Sn₂SSe in Amm2, 2D slab, number of layers: 2 by LDA → theoretical bandgap 0.64 eV
Zn₅S₄Se in Imm2, (1 0 0) surface plane, 5.7 Å thick by GGA-PBEsol → theoretical bandgap 2.21 eV
GeSi₂N₄ in P2₁/m by PBE0@PBE → theoretical bandgap 5.94 eV
Pb₂Si₃C₅ in C2, (1 0 0) surface plane, 3.7 Å thick by HSE06@PBE → theoretical bandgap 0.96 eV
GaBN₂ in R3m by GW (G0W0@PBE) → theoretical bandgap 4.07 eV
Sb₂SSeTe in R3m by HSE → theoretical bandgap 0.71 eV
zirconium titanate (ZrTiO₄) in I4̄m2, (1 0 0) surface plane, 9.7 Å thick by HSE → theoretical bandgap 3.95 eV; vs experiment: bulk ZrTiO4 (alloy, Pbcn): band gap 3.65 eV (diffuse reflectance at room temperature)
CsK in P4/mmm, (1 1 0) surface plane, 12.2 Å thick by MS2 → theoretical bandgap 0.00 eV
antimony(III) telluride (Sb₂Te₃) in R3̄m, 2D slab, number of layers: 3 by HSE → theoretical bandgap 0.48 eV; vs experiment: bulk Sb2Te3 (R-3m): band gap 0.3 eV (300 K)
aluminum thiophosphate (AlPS₄) in I4̄, (1 0 0) surface plane, 8.3 Å thick by GGA-PBEsol → theoretical bandgap 1.92 eV
HZO (HfZrO₄), (010) surface slab, film thickness ca. 7 Å, Miller indices {100} in the underlying tetragonal lattice, S substitution at the outermost O positions by HSE → theoretical bandgap 0.00 eV
BaCaTi2O6 in P4/mmm by PBEsol+U → theoretical bandgap 2.09 eV